Simulation summary

At the r2SCAN+D3(BJ) level, Nb₂Te (P4/nmm, no. 129) shows a N(E) within ~0.2 eV of E_F of 0.682 states/eV per atom.
According to r2SCAN meta-GGA, silver aluminum sulfide (R3̄m, no. 166) (+2% biaxial strain in the (0001) plane) has a theoretical lowest direct band-gap energy E_dir of 2.864 eV. When unstrained AgAlS2 (I-42d) is measured, the band gap is 3.13 eV (single crystal, room-temperature gap).